## Sr2Sb2O2S3 (C2/m), +1.2% biaxial strain in the (001) plane
GW (G₀W₀@r²SCAN) results
calculated minimum direct band gap: 2.010 eV
observed: unstrained Sr2Sb2O2S3 (P21/c): band gap 2.44 eV (powder, diffuse reflectance)

## tetragonal Au$_{2}$MgO$_{4}$ (I4$_{1}$/a)
r²SCAN50 results
calculated minimum direct band gap: 6.174 eV

## LaInCu2O4 (P-3m1)
GW (G₀W₀@r²SCAN) results
calculated minimum direct band gap: 1.761 eV

## tetragonal BeCd$_{3}$Te$_{4}$ (I$\bar{4}$2m)
N12 results
calculated minimum direct band gap: 1.135 eV

## tetragonal CuFSSr (P4/nmm)
HSE06 hybrid DFT results
calculated minimum direct band gap: 2.904 eV
observed: band gap 3.1 eV

## trigonal Ce$_{2}$N$_{2}$Se (P$\bar{3}$m1), -3% (0001) biaxial strain, out-of-plane dimension fixed
HSE06 hybrid DFT results
calculated minimum direct band gap: 2.027 eV
strain energy: 32.21 meV atom⁻¹
mean in-plane stress (negative in compression): -10.35 GPa

## Cs2PbI2At2 (I4/mmm), at 1.5 GPa
r2SCAN meta-GGA results
calculated minimum direct band gap: 1.929 eV

## wurtzite TeZn (P6$_{3}$mc), +1.5% strain applied along the [11$\bar{2}$0] axis
HSE06 hybrid DFT results
calculated minimum direct band gap: 2.189 eV
observed: TeZn (P63mc): band gap 2.3 eV (nanostructure, micro-photoluminescence of single nanowires at room temperature)

## Ruddlesden-Popper Ba2ZrO4 (I4/mmm), +6.75% shear strain between [110] and [001]
TASK results
calculated minimum direct band gap: 4.314 eV

## monoclinic As$_{2}$GeO$_{8}$Sr (C2/m), keeping the BaGeAs$_{2}$O$_{8}$ lattice
GW (G₀W₀@HSE06) results
calculated minimum direct band gap: 6.340 eV

## orthorhombic PbSe$_{2}$Te$_{2}$Zn$_{3}$ (Amm2)
DD-r²SCANH results
calculated minimum direct band gap: 2.221 eV

## tetragonal AlI$_{4}$Li (I$\bar{4}$)
HSE06 hybrid DFT results
calculated minimum direct band gap: 4.951 eV

## In2Ga4PAs5 (Pmm2), -3.6% uniaxial strain along [001]
B3LYP results
calculated minimum direct band gap: 0.803 eV
strain energy: 7.571 meV atom⁻¹
σ$_{uniaxial}$ (tensile > 0): -2.569 GPa

## Li3AgGe2O6 (P21)
HSE06 hybrid DFT results
calculated minimum direct band gap: 3.070 eV

## chalcopyrite MgP$_{2}$Si (I$\bar{4}$2d), -0.75% strain applied along the [001] axis
DFT (PBEsol) results
calculated minimum direct band gap: 1.106 eV
observed: unstrained MgP2Si (I-42d): band gap 2.2 eV

## GaAl2PAs2 (I-4m2), +2% uniaxial strain along [001], other dimensions held
r2SCAN meta-GGA results
calculated minimum direct band gap: 1.796 eV

## trigonal S$_{2}$Se$_{4}$SnZr$_{2}$ (P3m1), -2.4% strain applied along the [11$\bar{2}$0] axis
r²SCAN+D3(BJ) results
calculated minimum direct band gap: 0.936 eV

## cubic AlO$_{6}$Pb$_{2}$Ta (Fm$\bar{3}$m)
Hartree-Fock results
remark: doubtful: the step to a band edge, which was taken from another method's bands, may not hold here
calculated minimum direct band gap: 11.55 eV

## tetragonal Be$_{2}$GeP$_{4}$Ti (I$\bar{4}$)
HSE06 hybrid DFT results
calculated minimum direct band gap: 1.819 eV

## In2S3 (R-3c)
DFT (PBEsol) results
calculated minimum direct band gap: 0.681 eV
observed: In2S3 (β, I41/amd): smallest direct gap 2.03 eV (300 K, optical)

## tetragonal BeH$_{2}$ (I$\bar{4}$2d), -2.4% strain applied along the [100] axis
GW (G₀W₀@HSE06) results
calculated minimum direct band gap: 9.009 eV

## rhombohedral Cd$_{3}$Mg$_{2}$S$_{4}$Se (R3m), under biaxial strain of -0.75% in the (10$\bar{1}$0) plane
TASK results
calculated minimum direct band gap: 2.742 eV

## monoclinic MgP$_{4}$ (P2$_{1}$/c), external pressure of 2.5 GPa
revTPSS results
calculated minimum direct band gap: 0.658 eV

## vacancy-ordered double perovskite Br$_{6}$Cs$_{2}$Sn
DD-r²SCANH+SOC results
calculated minimum direct band gap: 3.749 eV